Computed values

When ScZr2TaO in P4/mmm is calculated with r²SCAN, the V/N is 17.6 A^3/atom.
When Rb2HgO in Cm is calculated with r²SCAN+rVV10, the V/N is 31.3 A^3/atom.
We ran r²SCAN+rVV10 on Ba8Bi3Sb2 in Cmmm and found that its V/N is 45.9 A^3/atom.
We ran r²SCAN on Nb2V3Ga in R-3m and found that its V/N is 15.1 A^3/atom.
We ran r²SCAN on PdCu6Ge2 in Immm and found that its V/N is 13.2 A^3/atom.
We ran r²SCAN on Fe2IrAl3 in P4/mmm and found that its V/N is 12.9 A^3/atom.
When K3TlCe3S8 in R-3m is calculated with r²SCAN+rVV10, the V/N is 28.4 A^3/atom.
When LiBeSb in P63mc is calculated with r²SCAN, the V/N is 16.9 A^3/atom. When it is measured, the volume is 16.78 Å³/atom (diffraction).